DFT results

PET-OMat-S (machine-learned potential) run on hafnon (HfSiO₄) finished: atomic volume = 11.0 Å³/atom [experimental value: volume = 10.73 Å³/atom (diffraction)]
HSE06@PBE run on (100)-oriented InGa₂P₃ surface [I4̄m2], 5.9 Å thick finished: IP = 5.61 eV
DFT-LDA run on (010)-oriented ordered InSb₀.₅As₀.₅ surface [Cm], 13.4 Å thick (remark: doubtful: it includes the strain energy of another functional's geometry) finished: surface energy σ = 0.60 J m-2
r²SCAN run on theta-TaN [P-6m2], (11-20) surface, 5.9 Å film finished: mean density of states in a window of roughly ±0.2 eV centred on EF = 0.542 states/eV per atom
DFT-LDA run on beta-Si3N4 [P63/m], (0001) surface, 4.4 Å film (remark: doubtful: it includes the strain energy of another functional's geometry) finished: surface energy σ = 3.39 J m-2 [experimental value: Si3N4 (phase not stated): mean surface energy = 1.8 J/m² (powder, clean, not oxidised)]
GGA-PBEsol run on (001)-oriented orthorhombic PtSi surface [Pnma], 11.8 Å thick finished: mean density of states in a window of roughly ±0.2 eV centred on EF = 0.279 states/eV per atom
DFT-LDA run on (001)-oriented Si surface, d_slab = 8.2 Å, hydrogen termination finished: E_vac − E_CBM = 3.77 eV
GGA-PBEsol run on (001)-oriented Ga₂Al₂GeO₈ surface [C2/m], 15.2 Å thick finished: IP = 6.77 eV
GGA-PBE run on (112̄0)-oriented TiSi₃C₄ surface [P3m1], 7.8 Å thick finished: surface energy σ = 2.16 J m-2
GGA-PBE run on BN, sheet finished: E_vac − E_CBM = 1.15 eV
rSCAN run on Sb3N5 [Cmcm] (remark: doubtful: it includes the strain energy of another functional's geometry) finished: E_form = 0.50 eV per atom
MACE-MPA-0 (machine-learned potential) run on CoAgAl2 [P4/mmm], (110) surface, 6.0 Å film finished: surface energy σ = 1.34 J m-2
r²SCAN run on A15 Nb₃Ge [Pm3̄n], aluminum incorporated on the germanium sublattice, 1 of 8 replaced finished: a-axis length = 5.149 angstrom, average of the 12 shortest interatomic distances from the doping site = 2.896 angstrom, volume change per atom = 0.278 %
GGA-PBEsol run on Cu [Fm-3m] finished: atomic volume = 11.3 Å³/atom [experimental value: volume = 11.81 Å³/atom (diffraction)]
GGA-PBEsol run on (010)-oriented Sc₂AlInN₄ surface [Cm], 7.8 Å thick finished: calculated Eg^dir = 0.514 eV
GGA-PBE run on rhombohedral Sb [R3̄m] finished: calculated band gap Eg = 0.00 eV [experimental value: Sb (amorphous): band gap = 0.1 eV]
LAK run on RbKH₂In₂B₂P₄O₁₈ [P1] finished: calculated band gap Eg = 4.83 eV
r²SCAN run on Ti₄Pt₃NiSi₈ [Pm], neutral titanium vacancy (next to 2 Pt and 6 Si), 32-atom cell, μi = μi(pure element) (remark: doubtful: it includes the strain energy of another functional's geometry) finished: ΔEf = 2.12 eV
DFT-LDA run on (112̄0)-oriented PdGa₂Al₂Ge surface [R3m], 8.6 Å thick (remark: doubtful: it includes the strain energy of another functional's geometry) finished: surface energy σ = 0.99 J m-2
DFT-LDA run on CdZnPF [P6̄m2], germanium incorporated on the phosphorus sublattice, 1 of 8 replaced finished: a-axis length = 4.046 angstrom, unit-cell parameter c = 5.048 angstrom, average of the 5 shortest interatomic distances from the doping site = 2.462 angstrom, volume change per atom = 1.064 %
SevenNet-0 (machine-learned potential) run on ThTiB4 [Cmmm], Hf substituting for Th, 1 in 4 finished: substitution energy = -0.05 eV
HSE06@PBE run on (112̄0)-oriented WZ InP surface, 10.4 Å thick finished: calculated band gap Eg = 1.92 eV [experimental value: InP (P63mc): band gap = 1.42 eV (nanostructure, 300 K, photoluminescence)]
BLYP run on Ag₄SO [P4̄3m] finished: mh* (harmonic average over directions) = 0.729 mₑ, G_VRH = 3.16 GPa, isotropic Young's modulus in the Voigt–Reuss–Hill (VRH) scheme = 9.26 GPa, elastic stiffness c11 = 52.04 GPa, elastic stiffness c12 = 45.39 GPa, elastic stiffness c44 = 3.05 GPa
PBE0@PBE run on (100)-oriented ordered ZnS₀.₈Se₀.₂ surface [Imm2], 5.7 Å thick finished: IP = 7.12 eV
PW91 run on RuBr₃ [P6₃/mcm], neutral ruthenium self-interstitial, +1.2% biaxial (0001) strain, 24-atom supercell, Br-rich conditions (remark: doubtful: it includes the strain energy of another functional's geometry) finished: ΔEf = 4.07 eV
GGA-PBEsol run on TaNbO5 [P21/m], (010) surface, 7.7 Å film finished: mean nearest-neighbour distance = 1.868 angstrom, film thickness (nucleus to nucleus) = 6.277 angstrom, minimum nearest-neighbour distance = 1.830 angstrom
GGA-PBEsol run on (112̄0)-oriented In₃P₂As surface [P3m1], 6.2 Å thick finished: IP = 5.06 eV
GGA-PBE run on GaNbSi2 [P21] (remark: doubtful: it includes the strain energy of another functional's geometry) finished: E_form = -0.11 eV per atom
DFT-LDA run on In₅GaN₃As₃ [P31m], phosphorus incorporated on the arsenic sublattice (next to 1 Ga and 3 In), 1 of 9 replaced finished: mean density of states in a window of roughly ±0.4 eV centred on EF = 0.214 states/eV per atom
vdW-DF run on In₂Ga₃AlSbAs₅ [Cm] (remark: doubtful: it includes the strain energy of another functional's geometry) finished: formation energy referenced to the Cm phases of In₂Ga₃AlAs₆ and In₂Ga₃AlSb₆ = 26.03 meV per atom
WC run on (001)-oriented wolframite-type ScTaO₄ surface, 10.1 Å thick finished: IP = 6.69 eV
MACE-MPA-0 (machine-learned potential) run on MoCoSi [Pnma] finished: G_VRH = 116.1 GPa, isotropic Young's modulus in the Voigt–Reuss–Hill (VRH) scheme = 304.6 GPa